| Formula | Space group | System | Method | Remark | Highest-frequency Γ mode without LO–TO splitting [1/cm] | measured |
|---|---|---|---|---|---|---|
| tetragonal K₂NiO₂ | I4/mmm, No. 139 | -3% biaxial strain in the (001) plane | DFT (PBEsol) | without LO-TO splitting | 826 | - |
| α-GeTe | - | +1.6% biaxial strain in the (11-20) plane | PET-OMat-S (machine-learned potential) | without LO-TO splitting | 152 | unstrained GeTe (rhombohedral, R3m): highest zone-centre phonon 122 cm⁻¹ (A1 mode, Raman) |
| wurtzite BP | - | - | revPBE+D3(BJ) | without LO-TO splitting | 847 | BP (zinc blende, F-43m): highest zone-centre phonon 794 cm⁻¹ (300 K, Raman scattering) |
| trigonal NiIn₂ | P3̄m1, No. 164 | - | MACE-MPA-0 (machine-learned potential) | without LO-TO splitting | 174 | - |
| tetragonal Ca₂ZnN₂ | I4/mmm, No. 139 | +2.4% biaxial strain in the (001) plane | DFT (PBEsol) | without LO-TO splitting | 690 | - |
| 2H-SiC | - | +3% biaxial strain in the (0001) plane, other dimensions held | DFT (PBE) | without LO-TO splitting | 786 | unstrained SiC (3C (zinc blende), F-43m): highest zone-centre phonon 797.5 cm⁻¹ (292 K, FTIR reflectance) |
| trigonal ordered Cd₀.₂₅Mg₀.₇₅S₀.₆₂₅Se₀.₃₇₅ | P3m1, No. 156 | - | PET-OMat-S (machine-learned potential) | without LO-TO splitting | 378 | - |
| SnSiS4 | P-4m2 | - | DFT-LDA | without LO-TO splitting | 592 | - |
| CuPt-ordered Ga₀.₅In₀.₅As | R3m, No. 160 | - | MACE-MPA-0 (machine-learned potential) | without LO-TO splitting | 238 | - |
| tetragonal Cu₄CoPtNi₂ | P4mm, No. 99 | - | EAM (force field) | doubtful: it relaxed to a cell whose proportions differ from the given one's by over 8%; without LO-TO splitting | 264 | - |
| trigonal TaMoN₂ | P3̄m1, No. 164 | - | DFT (PBEsol) | without LO-TO splitting | 606 | - |
| epsilon-FeSi | P213 | at 16 GPa | PET-OMAD-S (machine-learned potential) | without LO-TO splitting | 516 | FeSi (cubic B20, P213) at ambient pressure: highest zone-centre phonon 436 cm⁻¹ (Raman scattering) |